{"formula": "ZrSeTe", "case": "2D sheet, uniaxial strain ε_yy = -1.6%, y in-plane and ⊥ shortest lattice vector", "xc": "PBE", "density of states within about 0.2 eV of the Fermi level [states/eV per atom]": 0.288}
{"formula": "orthorhombic ordered Hf0.75Zr0.25", "sg": "Pmm2", "case": "(010)-plane biaxial strain: +2.4%, cell clamped out of plane", "xc": "r2SCAN", "density of states within about 0.2 eV of the Fermi level [states/eV per atom]": 0.694, "mean Fermi velocity [10⁵ m/s]": 4.028}
{"formula": "tetragonal platinum dialuminide", "sg": "I4/mmm", "xc": "PW91", "density of states within about 0.2 eV of the Fermi level [states/eV per atom]": 0.239, "mean Fermi velocity [10⁵ m/s]": 9.868}
{"formula": "orthorhombic NbTiSi2", "sg": "Cmmm", "xc": "r2SCAN", "remark": "doubtful", "density of states within about 0.2 eV of the Fermi level [states/eV per atom]": 0.457}
{"formula": "orthorhombic SrHfNi2Ga2", "sg": "Imm2", "case": "under 0.5 GPa pressure", "xc": "AM05", "density of states within about 0.2 eV of the Fermi level [states/eV per atom]": 0.685}
{"formula": "tetragonal TiNbN2", "sg": "I41/amd", "xc": "AM05", "density of states within about 0.2 eV of the Fermi level [states/eV per atom]": 0.466}
{"formula": "hexagonal titanium monoaluminide", "sg": "P-6m2", "case": "-1.6% (11-20) biaxial strain", "xc": "PBEsol", "density of states within about 0.2 eV of the Fermi level [states/eV per atom]": 1.268, "mean Fermi velocity [10⁵ m/s]": 2.934, "energy relative to the unstrained cell [meV/atom]": 2.162, "mean in-plane stress, positive in tension [GPa]": -1.508}
{"formula": "cubic tellurium", "sg": "Pm-3m", "xc": "PBE", "density of states within about 0.2 eV of the Fermi level [states/eV per atom]": 0.584, "mean Fermi velocity [10⁵ m/s]": 15.46}
{"formula": "orthorhombic Bi2TiInO6", "sg": "Amm2", "xc": "PBE", "density of states within about 0.2 eV of the Fermi level [states/eV per atom]": 0.330}
{"formula": "hexagonal LaGa2", "sg": "P6/mmm", "case": "using the SrGa2 cell parameters", "xc": "r2SCAN", "density of states within about 0.2 eV of the Fermi level [states/eV per atom]": 0.504, "mean Fermi velocity [10⁵ m/s]": 5.141}
{"formula": "SnSeTe", "case": "sheet, on the lattice of MoSeTe", "xc": "PBEsol", "density of states within about 0.2 eV of the Fermi level [states/eV per atom]": 0.484}
{"formula": "tetragonal NdMn2Si2", "sg": "I4/mmm", "case": "uniaxial strain ∥ [001]: +2%", "measured": "unstrained NdMn2Si2 (I4/mmm): ordered moment 2.83 μB (for Nd, 1.6 K, neutron diffraction)", "xc": "PBEsol", "density of states within about 0.2 eV of the Fermi level [states/eV per atom]": 1.526, "spin polarisation near the Fermi level [%]": 57.12, "largest spin moment on one atom [μB]": 2.865, "energy relative to the unstrained cell [meV/atom]": 2.272, "uniaxial stress, positive in tension [GPa]": 2.496}
{"formula": "rhombohedral TiMoC2", "sg": "R-3m", "xc": "LDA", "density of states within about 0.2 eV of the Fermi level [states/eV per atom]": 0.340, "mean Fermi velocity [10⁵ m/s]": 5.161}
{"formula": "tetragonal lead monoxide", "sg": "P42/mmc", "xc": "revPBE", "remark": "doubtful", "density of states within about 0.2 eV of the Fermi level [states/eV per atom]": 0.379, "mean Fermi velocity [10⁵ m/s]": 2.532}
{"formula": "monoclinic PtIrNi2Si4", "sg": "Pm", "xc": "PBEsol", "density of states within about 0.2 eV of the Fermi level [states/eV per atom]": 0.244}
{"formula": "Zr3CN", "sg": "R3c", "case": "+1% biaxial strain in the (10-10) plane", "xc": "PBE", "density of states within about 0.2 eV of the Fermi level [states/eV per atom]": 0.774, "energy relative to the unstrained cell [meV/atom]": 2.854, "mean in-plane stress, positive in tension [GPa]": 3.061}